Calculated properties

Task: estimate the GGA-PBEsol result for SrPbHfTiO6 in Pmmm.
Answer: volume 13.0 Å³/atom

Task: estimate the GGA-PBE result for β-Si3N4 in P6_3/m.
Answer: volume 10.6 Å³/atom
Experimentally, Si3N4 (P63/m) has a volume of 10.40 Å³/atom (295 K, diffraction).

Q: What does GGA-PBE give for Cu2InAlO4 in P-3m1?
A: The volume is 12.2 Å³/atom.

Task: estimate the GGA-PBEsol result for orthorhombic MgGeN2 in Pna21.
Answer: volume 11.8 Å³/atom